DFT results

NbMo3 (Fm-3m) by MACE-MPA-0 (machine-learned potential) → Hill-averaged shear modulus GH 101.9 GPa, E_Hill 274.6 GPa, elastic modulus C11 531.1 GPa, elastic modulus C12 182.3 GPa, elastic modulus C44 70.05 GPa, VRH Poisson's ratio 0.347
LiScAuTl (F-43m) by GGA-PBEsol → Hill-averaged shear modulus GH 41.62 GPa, E_Hill 107.9 GPa, elastic modulus C11 111.3 GPa, elastic modulus C12 76.62 GPa, elastic modulus C44 73.75 GPa
Hg2Cd4S3Se3 (P3m1) by SOGGA → Hill-averaged shear modulus GH 15.13 GPa, E_Hill 41.71 GPa, elastic modulus C11 79.55 GPa, elastic modulus C12 51.05 GPa, elastic modulus C13 41.82 GPa, elastic modulus C33 88.03 GPa
RuAgZn₂ (P4/mmm, #123) by MACE-MPA-0 (machine-learned potential) → Hill-averaged shear modulus GH 56.29 GPa, E_Hill 148.7 GPa, elastic modulus C11 213.1 GPa, elastic modulus C12 78.63 GPa, elastic modulus C13 124.8 GPa, elastic modulus C33 164.2 GPa
TiV2CN2 (P-3m1) by PET-OMAD-S (machine-learned potential) → Hill-averaged shear modulus GH 155.6 GPa, E_Hill 391.5 GPa, elastic modulus C11 478.1 GPa, elastic modulus C12 153.0 GPa, elastic modulus C13 184.7 GPa, elastic modulus C33 428.8 GPa
AgGaO2 (I-42d) by SevenNet-0 (machine-learned potential) (remark: doubtful: the cell is unstable against strain in DFT) → Hill-averaged shear modulus GH 15.70 GPa, E_Hill 44.78 GPa, elastic modulus C11 131.1 GPa, elastic modulus C12 108.9 GPa, elastic modulus C13 89.25 GPa, elastic modulus C33 99.52 GPa
Sn₂PbSi₅ (Cm, #8) by DFT-LDA → Hill-averaged shear modulus GH 45.01 GPa, E_Hill 111.0 GPa, highest phonon frequency at q = 0 for the cell used in the calculation 488.0 cm⁻¹, VRH Poisson's ratio 0.233, longitudinal wave speed cL in a polycrystal 5.099 km s⁻¹, S-wave velocity of the polycrystalline material 3.008 km s⁻¹
thortveitite-type Y₂Si₂O₇ by r²SCAN → Hill-averaged shear modulus GH 62.60 GPa, E_Hill 164.7 GPa, highest phonon frequency at q = 0 for the cell used in the calculation 1090 cm⁻¹, VRH Poisson's ratio 0.316, longitudinal wave speed cL in a polycrystal 7.616 km s⁻¹, S-wave velocity of the polycrystalline material 3.954 km s⁻¹ [measured: shear modulus = 65 GPa, Young's modulus = 188 GPa (beta (type C), ceramic, 300 K, nanoindentation), Poisson's ratio = 0.32]
RhNiAl₂ (Cm, #8) by MACE-MPA-0 (machine-learned potential) → Hill-averaged shear modulus GH 75.29 GPa, E_Hill 195.6 GPa, VRH Poisson's ratio 0.299, longitudinal wave speed cL in a polycrystal 6.208 km s⁻¹, S-wave velocity of the polycrystalline material 3.326 km s⁻¹, Debye temperature from elastic constants 468.6 K
Ru₃Ni₂Al₅ (P4/mmm, #123) by MACE-MPA-0 (machine-learned potential) → Hill-averaged shear modulus GH 102.8 GPa, E_Hill 259.6 GPa, elastic modulus C11 304.8 GPa, elastic modulus C12 121.5 GPa, elastic modulus C13 116.9 GPa, elastic modulus C33 315.0 GPa
LaScCN2O2 (P3m1) by SevenNet-l3i5 (machine-learned potential) → Hill-averaged shear modulus GH 17.33 GPa, E_Hill 49.51 GPa, elastic modulus C11 127.8 GPa, elastic modulus C12 104.2 GPa, elastic modulus C13 94.51 GPa, elastic modulus C33 215.6 GPa
In₂Ga₃P₂Sb₃ (R3m, #160) by PET-OMAD-S (machine-learned potential) → Hill-averaged shear modulus GH 25.03 GPa, E_Hill 64.76 GPa, elastic modulus C11 87.46 GPa, elastic modulus C12 34.51 GPa, elastic modulus C13 30.51 GPa, elastic modulus C33 105.8 GPa
Ti₂VNi (P4/mmm, #123) by PET-OMat-S (machine-learned potential) → Hill-averaged shear modulus GH 29.77 GPa, E_Hill 83.38 GPa, elastic modulus C11 162.0 GPa, elastic modulus C12 151.9 GPa, elastic modulus C13 110.0 GPa, elastic modulus C33 190.2 GPa
NaSnSb (R3m) by GGA-PBEsol → Hill-averaged shear modulus GH 12.82 GPa, E_Hill 32.81 GPa, elastic modulus C11 52.96 GPa, elastic modulus C12 16.50 GPa, elastic modulus C13 16.69 GPa, elastic modulus C33 28.05 GPa
Ti₆Li₂ZnSn₃ (C2/m, #12) by PET-OMat-S (machine-learned potential) → Hill-averaged shear modulus GH 49.68 GPa, E_Hill 126.0 GPa, highest phonon frequency at q = 0 for the cell used in the calculation 404.6 cm⁻¹, formation energy referenced to the P4/mmm phases of Ti₂ZnSn and Ti₂LiSn -5.434 meV/atom, VRH Poisson's ratio 0.269, longitudinal wave speed cL in a polycrystal 5.229 km s⁻¹
Pd₂AgSn₂ (P3̄m1, #164) by PET-OMAD-S (machine-learned potential) → Hill-averaged shear modulus GH 24.33 GPa, E_Hill 67.71 GPa, elastic modulus C11 130.0 GPa, elastic modulus C12 96.92 GPa, elastic modulus C13 71.91 GPa, elastic modulus C33 201.9 GPa